formula  symmetry  system  observed  functional  remark  volume [A^3/atom]
Ru2CoNiSi4  Cmmm  ε_biax = +1.5% in the (010) plane  -  SevenNet-0 (machine-learned potential)  -  12.1
ZrNbN  P4/nmm  -  -  mBEEF  -  14.2
GeSc4Se7  P-3m1  -  -  r2SCAN+rVV10  -  24.0
Na2TlInBr4  P2/m  46% unlike-species pairs, P2/m ordering  -  DFT (PBEsol)  -  30.3
In7GaSe4S4  P3m1  -  -  HSE06+D3  -  27.9
zinc-blende SiSn  -  ε_biax = -0.75% in the (111) plane  -  DFT (r2SCAN)  -  26.9
PbLaFeSnO6  Pc  -  -  CAM-B3LYP  not the ground state  12.9
Ti4MoRu3  P4/mmm  -  -  DFT (PBEsol)  -  14.4
AuPd2InSn4  P-3m1  -  -  MACE-MPA-0 (machine-learned potential)  -  23.4
SrCu2BiF8  P-1  -  -  SevenNet-l3i5 (machine-learned potential)  -  14.9
MgCdZn2S4  R3m  ε_biax = +0.75% in the (0001) plane  -  DFT (PBEsol)  -  21.6
Y2Mo2O7 pyrochlore  -  -  volume 12.17 Å³/atom (diffraction)  DFT (PBEsol)  -  12.1
Zr4HfTaMo2C8  C2/m  ε_biax = +1% in the (001) plane  -  DFT (PBEsol)  -  11.8
Zr4RuSi4  C2/m  -  -  PET-OMat-S (machine-learned potential)  -  17.3
MgHg3S2Se2  R3m  -2% biaxial strain in the (0001) plane  -  DFT (PBEsol)  -  25.9
AuInSe2  R-3m  -  -  DFT (PBEsol)  -  21.6
CdHg2Zn2Te5  R3m  -  -  Stillinger-Weber (force field)  -  31.5
ZnPo  Fm-3m  -  ZnPo (F-43m): volume 31.39 Å³/atom (diffraction)  DFT (PBEsol)  -  24.9
MnCo7  Fm-3m  -  -  DFT (PBEsol)  -  10.5
SrAg4  I4/mmm  ε_biax = -0.8% in the (100) plane  -  PET-MAD-S 1.6 (machine-learned potential)  -  23.0
SrCaS2O8  R-3  +0.8% [0001] uniaxial strain  -  PET-OMat-S+D3(BJ) (machine-learned potential)  -  13.0
Sr3Ag2Zn2P4  P-3m1  ε_biax = +2.4% in the (10-10) plane  -  DFT (r2SCAN)  -  23.1
La3SnO2  I4/mmm  -  -  DFT (r2SCAN)  -  23.7
GeSb  Pmna  -  -  N12  -  22.9
B8 MgTe  -  -  MgTe (P63mc): volume 32.42 Å³/atom (diffraction)  hybrid DFT (HSE06)  -  26.0
In5SbSe9  P31m  -  -  SCAN+rVV10  -  26.3
As2Ga2S3Te3  R3m  ε_biax = +1% in the (0001) plane  -  rev-vdW-DF2  -  23.6
ZrCoGe  P63/mmc  -  -  MACE-MPA-0 (machine-learned potential)  -  15.8
Sr2ZrNbO6  C2/m  -  -  DFT (r2SCAN)  -  13.5
La3TiO4Cl5  Pnma  ε_biax = -2% in the (100) plane  -  hybrid DFT (HSE06)  -  19.0
Ni4Zn5  I4/mmm  -  -  DFT (PBEsol)  -  11.8
Pb4SSeTe2  Fmmm  -  -  DFT (r2SCAN)  -  31.4